First-principles data

PBEsol gives GaSb [Pa-3] a volume per atom of 26 Å^3/atom.
PBEsol gives YPt5 [P6/mmm] a volume per atom of 18 Å^3/atom.
HSE06@PBE predicts that Ba2ZrSnO6 [P4/mmm] (-0.5% biaxial strain in the (001) plane) has a computed minimum direct energy gap of 4.333 eV. When unstrained BaZr0.5Sn0.5O3 (alloy, Pm-3m) is measured, the band gap is 4.2 eV (UV-vis diffuse reflectance at room temperature).
r²SCAN gives wurtzite SiGe [P63mc] a volume per atom of 21 Å^3/atom.
MACE-MPA-0 (machine-learned potential) gives rutile IrO2 (-0.75% equibiaxial strain in (001)) a lowest Γ-point phonon frequency excluding acoustic modes (imaginary reported as negative) of 130.5 cm^-1.
r²SCAN gives LaYAl2O6 [R32] (+3.6% uniaxial strain along [11-20], other dimensions held) (remark: doubtful: the cells may differ in a second way, such as a distortion that only some of them made, so their differences needn't come from the stated change) a directionally averaged hole effective mass (harmonic mean) of 1.082 m_e and an E_strain of 14.33 meV per atom.
PBEsol gives Ba2ZnTeO6 [Fm-3m] (+1% equibiaxial strain in (001)) a volume per atom of 14 Å^3/atom.
PBEsol gives PbSi3Ge4 [P3m1] an electronic density of states near the Fermi level (within about 0.2 eV) of 0.141 states/eV per atom.
PBEsol gives K2AgInCl6 [Fm-3m] a volumetric mass density of 3.164 g/cm³, a ⟨dNN⟩ of 2.744 angstrom, a unit cell dimension a of 10.25 angstrom and a ⟨dNN⟩ (K site, 12-fold coordination) of 3.626 angstrom.
rev-vdW-DF2 predicts that ordered Ta0.5Nb0.5C [P-6m2] has an electronic density of states near the Fermi level (within about 0.2 eV) of 0.446 states/eV per atom.
PBE+D3(BJ) predicts that CdI2-type NiTe2 (-0.75% equibiaxial strain in (10-10)) has an electronic density of states near the Fermi level (within about 0.2 eV) of 0.526 states/eV per atom, an average band velocity magnitude at EF of 6.220 10⁵ m/s, an E_strain of 0.973 meV per atom and a mean in-plane normal stress in the tension-positive convention of -0.922 GPa.
PBE gives NaLiTaNbO6 [R3] (+1.2% uniaxial strain along [0001]) a volume per atom of 13 Å^3/atom.